Fe2K3F9 [P-62c] was studied in PBE+U, where its largest spin moment on one atom equals 4.390 μB.
WS2 [P63/mmc] (+3% uniaxial strain along [1-100]) was studied in PBE+D3(BJ), where its calculated band gap equals 0.9 eV. When WS2 (layered van der Waals crystal, P63/mmc) is measured, the band gap is 1.4 eV (300 K, ionic liquid-gated ambipolar transistor transfer curves).
ZrSiCSn [Pmm2] was studied in PET-OMat-S (machine-learned potential) (remark: without LO-TO splitting), where its top optical phonon equals 783 cm-1.
Zr3TiSe8 [I-42m] was studied in GGA-PBE (remark: doubtful: it includes the strain energy of another functional's geometry), where its energy of formation equals -1.0 eV/atom.